First-principles data

1. beryllium zinc telluride BeZn3Te4 [P-43m], (001) biaxial strain, ε = -1.5%: TM E(ε) − E(0) 3.215 meV per atom, average in-plane normal stress (+ tensile, − compressive) -1.205 GPa
2. MgO [F-43m]: DFT (PBEsol) Hill-averaged Poisson ratio 0.331, polycrystalline longitudinal sound velocity 8.033 km s⁻¹, vt (polycrystal) 4.037 km s⁻¹, Debye temperature from elastic constants 589.4 K [measured: MgO (Fm-3m): Poisson's ratio = 0.18 (295 K, Voigt-Reuss-Hill average of measured elastic constants), longitudinal speed of sound = 9.5 km/s (298 K), transverse speed of sound = 6.041 km/s, Debye temperature = 945 K (300 K, from elastic constants)]
3. Bi2OTe2 [C2/m]: SevenNet-0+D3(BJ) (machine-learned potential) formation energy -0.52 eV per atom
4. scandium indium sulfide Sc2In2S [R-3m], uniaxial strain ∥ [11-20]: -0.5%: DFT (PBEsol) (remark: without LO-TO splitting) highest Γ-point phonon frequency 375 cm⁻¹
5. ScTaB2 [Amm2]: r2SCAN meta-GGA volume 12.1 Å³/atom
6. zinc antimonide ZnSb2 [Pna21]: HSE06 hybrid DFT calculated energy gap 1.28 eV
7. yttrium scandium copper telluride YScCu2Te4 [P2/m]: DFT (PBEsol) formation energy -0.82 eV per atom
8. BeHgGe2As4 [I-42m]: r2SCAN meta-GGA density ρ 6.083 g cm⁻³, average distance from each atom to its closest neighbor 2.345 Å, a 5.646 Å, unit cell dimension c 11.21 Å, average nearest-neighbor distance at the 4-coordinate Ge site 2.474 Å
9. calcium zirconium phosphide CaZrP [P4/nmm]: DFT (PBEsol) (ρλ)_ab 18.98 10⁻¹⁶ Ω m², c-axis resistivity–mean free path product 253.6 10⁻¹⁶ Ω m², Hill-averaged Poisson ratio 0.253, polycrystalline longitudinal sound velocity 5.762 km s⁻¹, vt (polycrystal) 3.313 km s⁻¹, Debye temperature from elastic constants 394.4 K
10. beryllium cadmium zinc sulfide Be3CdZn2S6 [P3m1]: r2SCAN meta-GGA (remark: without LO-TO splitting) highest Γ-point phonon frequency 635 cm⁻¹
11. lead tin zinc sulfide Pb2SnZnS4 [Pm]: MS2 formation energy -0.45 eV per atom
12. delafossite YCuO2 [R-3m], +2% biaxial strain in the (11-20) plane: DFT (PBEsol) static εr 11.7
13. TaNSe [C2/m]: DFT (PBEsol) (remark: without LO-TO splitting) highest Γ-point phonon frequency 832 cm⁻¹
14. platinum sulfide PtS [P42/m], (001) biaxial strain, ε = +0.75%: SevenNet-l3i5 (machine-learned potential) (remark: without LO-TO splitting) highest Γ-point phonon frequency 412 cm⁻¹
15. cesium rubidium gold antimonide CsRb2Au3Sb2 [R-3m]: r2SCAN meta-GGA density ρ 6.836 g cm⁻³, average distance from each atom to its closest neighbor 3.069 Å, a 6.602 Å, unit cell dimension c 21.97 Å, average nearest-neighbor distance at the 3-coordinate Sb site 2.665 Å
16. FrCsAgAlCl6 [F-43m]: PBEsol+SOC Hill-averaged Poisson ratio 0.343, polycrystalline longitudinal sound velocity 3.290 km s⁻¹, vt (polycrystal) 1.609 km s⁻¹, Debye temperature from elastic constants 181.6 K